First-principles data

When MgSc₂Se₂Te₂ (C2, #5) (lattice parameters set to MgAl₂Se₂Te₂ values) is calculated with r2SCAN, the direction-averaged hole mass mh (harmonic mean) is 1.588 m₀.
We ran r2SCANh on monoclinic yttrium orthoniobate and found that its computed min. direct gap is 5.219 eV. Experimentally, it has a band gap of 4.1 eV (powder, absorption edge and luminescence excitation).
We ran BEEF-vdW on Ta₂Mn₄GeSi (P4/mmm, #123) and found that its total magnetic moment per atom is 0.17 μB per atom.
We ran r2SCAN on Ga₆N₃P₂As (Pmm2, #25) and found that its density of electronic states g(E) within roughly 0.4 eV on either side of the Fermi level is 0.057 states/eV per atom.
We ran HSE06 on HgBi2O4 (C2/m) and found that its crystal density is 8.275 g cm⁻³, its average nearest-neighbor distance ⟨dNN⟩ is 2.094 Å, its a-axis length is 12.39 Å, its length of lattice vector b is 3.600 Å, its unit-cell parameter c is 6.511 Å and its conventional unit cell angle β is 109.5 deg.
When CoIrHf₃Si₄ (Cm, #8) is calculated with HSE06, the ΔEf is -0.77 eV atom⁻¹.
When FeCoSi (P6₃/mmc, #194) is calculated with PBEsol, the V/N is 10.6 A^3/atom.
We ran HSE06 on perovskite yttrium orthoscandate ([100] axis strained by +1.5%, remaining dimensions unchanged) and found that its threshold energy for strong absorption (10 per micrometer) is 6.576 eV, its optical reflectivity at a wavelength of 589 nm is 11.22 %, its n at 589 nm is 2.007, its optical constant k at λ = 589 nm is 0.000, its n at 193 nm is 2.741 and its optical constant k at λ = 193 nm is 0.053.
We ran PET-OMAD-S (machine-learned potential) on HfZr₂Li₃ (I4/mmm, #139) (remark: without LO-TO splitting) and found that its highest phonon wavenumber at q = 0 (without LO–TO splitting) is 415 cm⁻¹.
When Co₄Cu₃ (I4/mmm, #139) ([100] axis strained by -3%, remaining dimensions unchanged) is calculated with PBEsol, the density of electronic states g(E) within roughly 0.2 eV on either side of the Fermi level is 0.954 states/eV per atom, the DOS spin polarization near EF is -61.77 %, the maximum site-projected spin moment is 1.497 Bohr magnetons, the strain energy Es is 10.80 meV atom⁻¹ and the axial stress under uniaxial loading (tensile positive) is -10.97 GPa.
When Sr₂AgO₂Br (R3̄m, #166) is calculated with SOGGA (remark: doubtful), the direction-averaged hole mass mh (harmonic mean) is 5.027 m₀.
When SmFeGe (P4/nmm, #129) is calculated with N12, the density of electronic states g(E) within roughly 0.2 eV on either side of the Fermi level is 2.806 states/eV per atom, the DOS spin polarization near EF is 77.13 % and the maximum site-projected spin moment is 5.553 Bohr magnetons.
We ran SevenNet-l3i5 (machine-learned potential) on Ag3VSe4 (Imm2) (remark: doubtful: it relaxed to a cell whose proportions differ from the given one's by over 8%) and found that its V/N is 27.1 A^3/atom.
When InCoS2 (R-3m) is calculated with LDA, the lowest optical phonon frequency at Γ (imaginary shown as negative) is 18.43 cm⁻¹.
We ran PBEsol+DMFT on CrNi₆Sb (P4/mmm, #123) (uniaxially strained by +1.6% along [110]) and found that its computed E_gap is 0.00 eV.
We ran LDA on ScBiSb₂S₃Te₃ (Pm, #6) (remark: doubtful: it includes the strain energy of another functional's geometry) and found that its ΔEf is -0.56 eV atom⁻¹.
When La₂Ni₄RhB₄ (Fmmm, #69) is calculated with r2SCAN, the density of electronic states g(E) within roughly 0.4 eV on either side of the Fermi level is 0.551 states/eV per atom.
When Sr₂Pt₄AgSb₃ (P4̄m2, #115) (uniaxially strained by -1.5% along [001]) is calculated with r2SCAN (remark: doubtful), the density of electronic states g(E) within roughly 0.2 eV on either side of the Fermi level is 0.350 states/eV per atom.
We ran HSE06 on AgLaPt₂Al₂ (P3̄m1, #164) and found that its lowest optical phonon frequency at Γ (imaginary shown as negative) is 78.22 cm⁻¹.
We ran r2SCAN on YGa₂AlN₄ (C2/m, #12) and found that its effective mass of electrons is 0.38 m₀.
When Pd₆PtGe₄ (P3m1, #156) (lattice parameters set to Ni₆PtGe₄ values) is calculated with PBEsol, the average nearest-neighbor distance ⟨dNN⟩ is 2.417 Å and the Pd-site bond distance averaged over the first neighbor shell is 2.617 Å.
When Ti₂Cu₇ (Fmmm, #69) is calculated with optB86b-vdW, the density of electronic states g(E) within roughly 0.2 eV on either side of the Fermi level is 0.685 states/eV per atom.
When tantalum trioxide (TaO₃) (Pm3̄m, #221) is calculated with RPA@r2SCAN, the ΔEf is -2.25 eV atom⁻¹.
When NpGa₃ (P4/mmm, #123) (uniaxially strained by +1.5% along [110]) is calculated with HSEsol (remark: not the ground state), the density of electronic states g(E) within roughly 0.4 eV on either side of the Fermi level is 0.342 states/eV per atom and the maximum site-projected spin moment is 3.511 Bohr magnetons. Experimentally, unstrained NpGa3 (Pm-3m) has an ordered moment of 1.5 μB (for Np, Mössbauer spectroscopy).